Calculated properties

Crystal; Space group; Case; Method; Remark; Result; observed
AuLaSO2; No. 4; -1.2% biaxial strain in the (001) plane; G0W0+BSE; doubtful; exciton binding energy (lowest direct state) 0.816 eV; -
ordered LiTa0.5Nb0.5O3; No. 44; -; HSE06+BSE; -; "exciton binding energy (lowest direct state) 0.462 eV; index of refraction at 589 nm (excitons included) 2.160"; -
CH4; No. 15; at 6 GPa; HSE06+BSE; -; "exciton binding energy (lowest direct state) 1.150 eV; lowest dipole-allowed exciton energy 8.740 eV; index of refraction at 589 nm (excitons included) 1.694"; -
r-BN; -; -0.75% biaxial strain in the (0001) plane; HSE06+BSE; -; "exciton binding energy (lowest direct state) 0.837 eV; lowest dipole-allowed exciton energy 5.250 eV; index of refraction at 589 nm (excitons included) 2.196"; "unstrained BN (F-43m): refractive index 2.1 (300 K, infrared); unstrained BN (hexagonal, P63/mmc): exciton binding energy 150 meV (approximate)"
LaRb3Br6; No. 12; on the lattice of Rb3LaCl6; HSE06+BSE; doubtful; "exciton binding energy (lowest direct state) 1.718 eV; lowest dipole-allowed exciton energy 4.188 eV; index of refraction at 589 nm (excitons included) 1.913"; -
Cs3Cl2Br; No. 164; -; HSE06+BSE; -; "exciton binding energy (lowest direct state) 1.006 eV; lowest dipole-allowed exciton energy 4.665 eV; index of refraction at 589 nm (excitons included) 1.735"; -
ordered Cs0.5Rb1.5SbF5; No. 38; -; G0W0+BSE; -; "exciton binding energy (lowest direct state) 1.650 eV; lowest dipole-allowed exciton energy 6.365 eV; index of refraction at 589 nm (excitons included) 1.574"; -
Sr2AlNbO6; Fm-3m; -1% biaxial strain in the (110) plane; HSE06+BSE; -; "exciton binding energy (lowest direct state) 0.689 eV; index of refraction at 589 nm (excitons included) 2.196"; -
TlK2RbBr4; No. 10; +3.6% biaxial strain in the (001) plane; HSE06+BSE; -; "exciton binding energy (lowest direct state) 0.836 eV; lowest dipole-allowed exciton energy 3.836 eV; index of refraction at 589 nm (excitons included) 2.004"; -
MgRb2I2Cl2; No. 139; -; HSE06+BSE; -; "exciton binding energy (lowest direct state) 0.814 eV; lowest dipole-allowed exciton energy 3.921 eV; index of refraction at 589 nm (excitons included) 1.888"; -
InK2CsCl6; No. 146; +2% biaxial strain in the (0001) plane; HSE06+BSE; -; "exciton binding energy (lowest direct state) 2.003 eV; lowest dipole-allowed exciton energy 3.714 eV; index of refraction at 589 nm (excitons included) 1.732"; -
ZrLi2O3; No. 15; -; HSE06+BSE; -; "exciton binding energy (lowest direct state) 1.317 eV; lowest dipole-allowed exciton energy 5.067 eV; index of refraction at 589 nm (excitons included) 1.941"; -